Computed values

PBE+D3(BJ) predicts that tetragonal Cd2HgBr3I3 [I-4m2] (P = 1 GPa) (remark: doubtful) has a near-Fermi-level density of states (DOS, window half-width ≈ 0.2 eV) of 0.049 states/eV per atom. optB86b-vdW gives monoclinic PdNiGeSi [Pm] (ε_[100] = +1.6%, uniaxial) a near-Fermi-level density of states (DOS, window half-width ≈ 0.2 eV) of 0.304 states/eV per atom. WC gives trigonal Cd2ZnSe3 [P3m1] (remark: doubtful: it includes the strain energy of another functional's geometry) a formation energy of -0.58 eV per atom. MACE-MPA-0 (machine-learned potential) predicts that monoclinic In3GaP2As2 [Cm] ((010) in-plane biaxial strain of +0.8%) has an E(ε) − E(0) of 1.200 meV atom⁻¹ and an average in-plane stress (tensile positive) of 0.898 GPa. PBEsol predicts that tetragonal Ba2La2MnO6 [I4/mmm] (ε_[110] = -0.5%, uniaxial) has a theoretical energy gap of 0.00 eV. MACE-MPA-0 (machine-learned potential) gives cubic Sn3SiC4 [P-43m] (ordered variant in P-42m) an energy relative to the P-43m ordering of -0.001 meV atom⁻¹. PBE gives hexagonal InMnO3 [P6_3/mmc] (with the lattice vectors of InCoO3) a theoretical energy gap of 0.00 eV. PBEsol gives tetragonal RuPd2NiGe2 [P-4m2] a near-Fermi-level density of states (DOS, window half-width ≈ 0.2 eV) of 0.759 states/eV per atom. PBE predicts that orthorhombic Mg2Cd2S3Se [Cmmm] ((010) in-plane biaxial strain of +1%) has a volume of 20.5 Å^3/atom. MACE-MPA-0 (machine-learned potential) gives orthorhombic KFeHf2O6 [Amm2] (remark: not the ground state; without LO-TO splitting) a highest phonon wavenumber at q = 0 (without LO–TO splitting) of 750 cm^-1. PBE predicts that tetragonal HfGeSi4N8 [I-4] (ε_[001] = +1.5%, uniaxial) has an electron band mass of 0.55 m_0. PBE+D3(BJ) predicts that 2H-stannic sulfide [P-3m1] (P = 4.5 GPa) (remark: without LO-TO splitting) has a highest phonon wavenumber at q = 0 (without LO–TO splitting) of 341 cm^-1. As measured, SnS2 (P-3m1) at ambient pressure has a highest zone-centre phonon of 339 cm⁻¹ (single crystal, room-temperature far-infrared reflectivity). GFN1-xTB (tight binding) predicts that zinc-blende aluminum monophosphide (ε_[110] = -3%, uniaxial) has a softest optical mode frequency at q = 0 (negative if unstable) of 370.7 cm^-1. SevenNet-0 (machine-learned potential) predicts that orthorhombic Cu2NiSn [Amm2] (uniaxially strained by +2.4% along [010], zero transverse strain) has an E(ε) − E(0) of 3.901 meV atom⁻¹ and a tension-positive uniaxial stress of 3.656 GPa. r2SCAN predicts that hexagonal MnSe (manganese monoselenide) [P6_3/mmc] (ε_[0001] = +1%, uniaxial) has a highest spin magnetic moment among all atomic sites of 4.223 μ_B, an E(ε) − E(0) of 0.535 meV atom⁻¹ and a tension-positive uniaxial stress of 1.126 GPa. HSE06 gives titanium(IV) oxide-II (ε_[001] = +1.6%, uniaxial) a theoretical lowest direct band-gap energy E_dir of 4.062 eV. Experimentally, unstrained TiO2 (anatase, I41/amd) has a smallest direct gap of 3.5 eV.